r²SCAN+rVV10 gives monoclinic W2SeS2Te (space group No. 8) (remark: without LO-TO splitting) a highest phonon wavenumber at q = 0 (without LO–TO splitting) of 417 cm⁻¹.
r2SCAN meta-GGA predicts that cubic diamond (carbon) (under uniaxial strain of -2.4% in the [111] direction) has a lattice parameter a of 3.538 Å, a density ρ of 3.605 g/cm³, an average nearest-neighbor distance of 1.509 Å, a minimum distance from C to its nearest neighbors of 1.509 Å, a longest C–neighbour distance in the first coordination sphere of 1.539 Å and a mean transverse strain ε_trans of 0.121 %. When unstrained C (diamond, Fd-3m) is measured, a = 3.56 Å and the density is 3.52 g/cm³ (natural).
MACE-MPA-0 (machine-learned potential) predicts that orthorhombic BaCaHf2O6 (space group No. 44) has a softest optical mode frequency at q = 0 (negative if unstable) of -58.24 cm⁻¹.
r²SCAN-L predicts that monoclinic lutetium sesquiselenide (space group No. 15) has a relative total energy (R-3c phase taken as zero) of -3.82 meV per atom.
r2SCAN meta-GGA predicts that monoclinic Mg2ZnO3 (space group No. 9) has a lattice parameter a of 5.581 Å, a lattice parameter b of 9.655 Å, a c-axis lattice parameter of 5.591 Å, a density ρ of 3.792 g/cm³, an average nearest-neighbor distance of 1.969 Å and an angle β between the conventional lattice vectors a and c of 109.6 °.
rev-vdW-DF2 predicts that beta-SrCN2 (space group R-3m) has a theoretical lowest direct bandgap of 3.946 eV.
HISS+SOC predicts that monoclinic BaSrCaWO6 (space group No. 8) has a volume per atom of 14.2 A^3/atom.
MS2 predicts that orthorhombic AgAl3 (space group No. 47) (remark: doubtful) has an average electron speed at the Fermi level of 11.68 10⁵ m/s.
PET-OMAD-S (machine-learned potential) predicts that monoclinic Y2RhGa3 (space group No. 8) has a heat of formation of -0.81 eV atom⁻¹.
rVV10 predicts that SnSeTe (space group P-3m1) (-3% biaxial strain in the (0001) plane) has a volume per atom of 29.6 A^3/atom.
DFT-LDA gives KCuC2 (space group P4/mmm) a VRH shear modulus G of 19.42 GPa, a polycrystalline Young's modulus (Hill) of 50.42 GPa, a c11 of 35.34 GPa, a c12 of 19.11 GPa and a c13 of 1.66 GPa.
HISS+SOC predicts that trigonal V2Fe (space group No. 164) (lattice parameters set to V2Ru values) has a theoretical VBM–CBM gap of 0.00 eV.
r2SCAN meta-GGA predicts that tetragonal AgAuSn (space group No. 107) has a volume per atom of 20.0 A^3/atom.
PET-OMAD-S (machine-learned potential) predicts that tetragonal PtAu4 (space group No. 87) (+1.5% biaxial strain parallel to (100), zero out-of-plane strain) has a softest optical mode frequency at q = 0 (negative if unstable) of 74.14 cm⁻¹.
r2SCAN meta-GGA predicts that monoclinic Cd2Zn4S2TeSe3 (space group No. 5) (lattice parameters set to Mg2Zn4S2TeSe3 values) has an average nearest-neighbor distance of 2.435 Å and an average of the 4 shortest interatomic distances from the Cd site of 2.562 Å.
HSE06 hybrid DFT gives tetragonal SrAgO2 (space group No. 123) (under uniaxial strain of +1.6% in the [001] direction) a softest optical mode frequency at q = 0 (negative if unstable) of 97.35 cm⁻¹.
SG4 predicts that monoclinic Ba3Sr3P3ICl2 (space group No. 8) has a heat of formation of -1.55 eV atom⁻¹.
r2SCAN meta-GGA gives In3Al2P4N (space group Imm2) a density ρ of 4.244 g/cm³, an average nearest-neighbor distance of 2.338 Å, a lattice parameter a of 3.866 Å, a lattice parameter b of 3.973 Å, a c-axis lattice parameter of 27.33 Å and an average of the 4 shortest interatomic distances from the N site of 2.169 Å.
r2SCAN meta-GGA gives rhombohedral Ga2Al3N3P2 (space group No. 160) (under 5 GPa pressure) a volume per atom of 13.7 A^3/atom.
HLE17 predicts that ZnAt2 (space group P42/nmc) (remark: doubtful) has a hole effective mass (harmonic mean over directions) of 1.383 m_0.
MACE-MPA-0 (machine-learned potential) gives cubic TaFeIrZn (space group No. 216) a heat of formation of -0.33 eV atom⁻¹.
DFT (PBEsol) predicts that trigonal tellurium (space group No. 152) (under uniaxial strain of -0.5% in the [0001] direction) (remark: doubtful: it relaxed to a cell whose proportions differ from the given one's by over 8%; without LO-TO splitting) has a highest phonon wavenumber at q = 0 (without LO–TO splitting) of 126 cm⁻¹. Experimentally, unstrained Te (P3221) has a highest zone-centre phonon of 141 cm⁻¹ (Raman at room temperature).
PET-OMat-S (machine-learned potential) predicts that trigonal CaSn2 (space group No. 164) (remark: without LO-TO splitting) has a highest phonon wavenumber at q = 0 (without LO–TO splitting) of 149 cm⁻¹.
r2SCAN meta-GGA gives SrScCuTe3 (space group Cmcm) a CBM effective mass of 0.62 m_0.
HSE06 hybrid DFT predicts that CuAl2-type iron digermanide (under 6 GPa pressure) (remark: doubtful) has a softest optical mode frequency at q = 0 (negative if unstable) of 142.2 cm⁻¹.
DFT (PBEsol) predicts that V2B3 (space group Cmcm) (+2% uniaxial strain along [100]) has a density of states N(E) averaged over approximately EF ± 0.2 eV of 0.400 states/eV per atom, an E_strain of 4.626 meV per atom and a uniaxial stress (tension positive) of 8.899 GPa.
DFT (PBEsol) predicts that trigonal BaHfP2O8 (space group No. 164) (biaxially strained by -1.5% in the (0001) plane) has an E_strain of 4.780 meV per atom and a mean biaxial stress (tension positive) of -3.477 GPa.
DFT (PBEsol) gives N2H8AtCl (space group F-43m) (at 1.5 GPa) an εs of 9.1.
MS1 predicts that CuNiH3 (space group Pm-3m) (on the lattice of LiNiH3) has a net spin moment of 0.00 μB/atom.
DFT (PBEsol) predicts that hexagonal YTiNi4Ga2 (space group No. 187) has a c33 of 185.9 GPa, a c44 of 37.74 GPa, a VRH Poisson's ratio of 0.331, a polycrystalline P-wave velocity of 5.230 km s⁻¹, a transverse elastic wave velocity in the polycrystal of 2.627 km s⁻¹ and a Debye temperature from elastic constants of 361.3 K.
DFT (PBEsol) gives LuSi2 (space group I41/amd) a phonon-limited in-plane resistivity ρab at room temperature of 45.85 micro-ohm cm, a ρc (phonon-limited, 300 K) of 21.00 micro-ohm cm, a total EPC strength λ of 0.754 and an electronic MFP λe (T = 300 K) of 4.387 nm.
DD-RSH-CAM gives BaCu2HfS4 (space group I222) (+2.4% uniaxial strain along [100], other dimensions held) a theoretical VBM–CBM gap of 3.08 eV.